Computed values

According to HSE, Al1 Na1 O4 Si1 (I-4) has a calculated minimum direct band gap of 6.75 eV.
At the HSE level, rock-salt barium oxide (Fm-3m) shows a calculated minimum direct band gap of 3.27 eV. Measurements on it find a smallest direct gap of 3.98 eV (NaCl type, single crystal, 2 K, direct gap at X point).
According to HSE, LiGe2N3 (Cmc21) has a calculated minimum direct band gap of 4.38 eV. As measured, it has a band gap of 3.9 eV (powder, diffuse reflectance).
At the HSE level, Ba1 I6 Sn2 (R-3m) shows a calculated minimum direct band gap of 2.56 eV.